Calculated properties

According to r2SCAN+rVV10, Sb1 Sn1 Te3 [R3m] has a calculated band gap Eg of 0.00 eV.

According to HSE06, ZnTiN2 (zinc titanium nitride) [P3m1] has a calculated band gap Eg of 2.15 eV.

At the HSE06 level, Bi1 S3 Sc1 [Pnma] shows a calculated band gap Eg of 2.34 eV.

In experiments on S1 Sb2 Se2 (alloy, Pnma), the band gap is 1.25 eV (nanostructure, optical absorption). At the HSE06 level, S1 Sb2 Se2 [R-3m] shows a calculated band gap Eg of 0.36 eV.